Simulation summary

Mn2ZnAs2 in P-3m1 was studied in B3LYP, where its theoretical smallest direct gap equals 1.57 eV. defect chalcopyrite HgIn2Te4 in I-4 (cell and ions relaxed in r2SCAN+rVV10) was studied in LAK, where its theoretical E_g equals 1.1 eV. Measurements on it find a band gap of 0.86 eV. Within r2SCAN+rVV10, CsLu7S11 in Cmce is found to have a volume of 25 Å3/atom. In the lab, it shows a volume of 25.13 Å³/atom (293 K, diffraction). RbBiGeS4 in P21/c was studied in RPBE (remark: it relaxed far from the starting structure), where its formation enthalpy equals -0.6 eV atom⁻¹. CsLaP4O12 in P21 was studied in LAK, where its theoretical smallest direct gap equals 5.81 eV. Within LDA, Fe2SiO4 in Pnma (remark: in its own antiferromagnetic order) is found to have a magnetic moment per atom of 0.0 μB per atom. holmium orthoferrite in Pnma was studied in PBE+D3, where its a-axis length equals 5.622 Å, its cell parameter along the b axis equals 7.563 Å and its unit cell dimension c equals 5.226 Å. Experimentally, it has a = 5.582, b = 7.585, c = 5.268 Å (orthorhombic perovskite, 7 K, Pnma setting, powder X-ray diffraction, on the paper's own axes). zircon-type holmium orthovanadate was studied in r2SCAN+rVV10, where its effective isotropic shear modulus μ equals 56.5 GPa, its orientation-averaged Young's modulus equals 151 GPa, its orientation-averaged Poisson's ratio equals 0.336, its C11 equals 282 GPa, its C12 equals 56.0 GPa and its C13 equals 94.3 GPa. In the lab, it shows a C11 of 246.4 GPa. Within evGW0, chalcopyrite LiInTe2 in I-42d (on the r2SCAN+rVV10 structure) is found to have a theoretical E_g of 2.9 eV. Experimentally, LiInTe2 (I-42d) has a band gap of 1.5 eV (tetragonal, direct). La4Ni3O10 in Cmce was studied in RPBE, where its formation enthalpy equals -2.2 eV atom⁻¹. Ca2AlTaO6 in P21/c (structure relaxed with r2SCAN+D4) was studied in r²SCAN (remark: of the electrons alone, at long wavelengths), where its refractive index equals 2.00 and its birefringence equals 0.0146. Within GGA-PBEsol, cerium mononitride in Fm-3m is found to have an a-axis length of 4.991 Å. In the lab, it shows a = 5.01 Å (NaCl type). B2 rhodium aluminide in Pm-3m was studied in GGA-PBE, where its a-axis length equals 3.001 Å. In experiments on it, a = 2.98 Å (CsCl type). Within vdW-DF2, cerium hexaboride in Pm-3m is found to have a C33 of 440 GPa, a C44 of 86.8 GPa and a C66 of 86.8 GPa. When CeB6 (Pm-3m) is measured, the C44 is 78 GPa (experiment of Nakamura et al. 1994). HgTe in F-43m was studied in HSEsol, where its TO(Γ) frequency equals 113 cm⁻¹. Experimentally, HgTe (F-43m) has a zone-centre TO phonon of 116 cm⁻¹. Within vdW-DF3-opt2, nickel orthotellurate in R3 is found to have a formation enthalpy of -0.9 eV atom⁻¹. Measurements on Ni3TeO6 (R3) find a formation enthalpy of -1265 kJ/mol, or -1.311 eV/atom (powder, 298 K, transpiration vapour pressure). NaGe3P3 in Pmc21 (on the r2SCAN structure) was studied in QSGW with the vertex, where its theoretical E_g equals 2.1 eV. Experiment gives it an optical gap of 2.06 eV (at an unstated temperature, by diffuse reflectance). Within vdW-DF-cx, wulfenite (PbMoO4) in I41/a is found to have a formation enthalpy of -1.9 eV atom⁻¹. As measured, it has a formation enthalpy of -1051.9 kJ/mol (wulfenite, 298.15 K). sinoite (disilicon dinitride oxide) was studied in RPBE, where its a-axis length equals 9.011 Å, its cell parameter along the b axis equals 5.579 Å and its unit cell dimension c equals 4.925 Å. When Si2ON2 (Cmc21) is measured, a = 8.891, b = 5.478, c = 4.83 Å (diffraction, on the paper's own axes). Within r2SCANh, GdPd in Cmcm is found to have a volume of 23 Å3/atom. In the lab, it shows a volume of 22.41 Å³/atom (diffraction). cubic spinel cadmium indate (structure from r2SCAN relaxation) was studied in G0W0 from PBE, where its theoretical smallest direct gap equals 2.48 eV. calcium metatantalate in Pnma was studied in HSEsol, where its theoretical smallest direct gap equals 5.14 eV. BaTe4O9 in C2/c was studied in revPBE, where its a-axis length equals 20.910 Å, its cell parameter along the b axis equals 4.711 Å, its unit cell dimension c equals 23.755 Å and its lattice parameter β equals 112.15 deg. Within BLYP, rhombohedral KIO3 in R3m (remark: of the electrons alone, at long wavelengths) is found to have a refractive index of 1.77 and a birefringence of 0.117. Experiment gives KIO3 (triclinic, P1) a refractive index of 1.7 (single crystal, at 500 nm, least principal value). rock-salt europium monosulfide was studied in optB86b-vdW, where its C33 equals 158 GPa, its C44 equals 28.6 GPa and its C66 equals 28.6 GPa. In the lab, it shows a C44 of 27 GPa (ultrasonic velocity). Within HSE06+D3, rock-salt calcium selenide in Fm-3m is found to have an effective isotropic shear modulus μ of 39.2 GPa, an orientation-averaged Young's modulus of 95.6 GPa, an orientation-averaged Poisson's ratio of 0.218, a C11 of 136 GPa, a C12 of 17.0 GPa and a C13 of 17.0 GPa. Within SCAN, CrB in Cmcm is found to have an a-axis length of 2.902 Å, a cell parameter along the b axis of 7.807 Å and a unit cell dimension c of 2.907 Å. Measurements on it find a = 2.96, b = 7.81, c = 2.94 Å (diffraction, on the paper's own axes). Within revTPSS, bunsenite (nickel monoxide) is found to have a Ni spin moment of 1.46 μB. In experiments on it, the ordered moment is 1.81 μB (for Ni, neutron diffraction). Within r2SCANh, spinel MnFe2O4 in Fd-3m is found to have a compression modulus of 179 GPa. Measurements on it find a bulk modulus of 185 GPa (spinel). Within HSE06, double perovskite Ca2InNbO6 is found to have an a-axis length of 5.511 Å, a cell parameter along the b axis of 5.709 Å, a unit cell dimension c of 9.651 Å and a lattice parameter β of 124.94 deg. Within revTPSS, NbSe3 in P21/m is found to have a volume of 22 Å3/atom. When it is measured, the volume is 21.30 Å³/atom (diffraction). Within PBE+D3, V2CAs MAX phase is found to have an a-axis length of 3.067 Å and a unit cell dimension c of 11.284 Å. In the lab, V2CAs (P63/mmc) shows a = 3.11, c = 11.3 Å (MAX phase).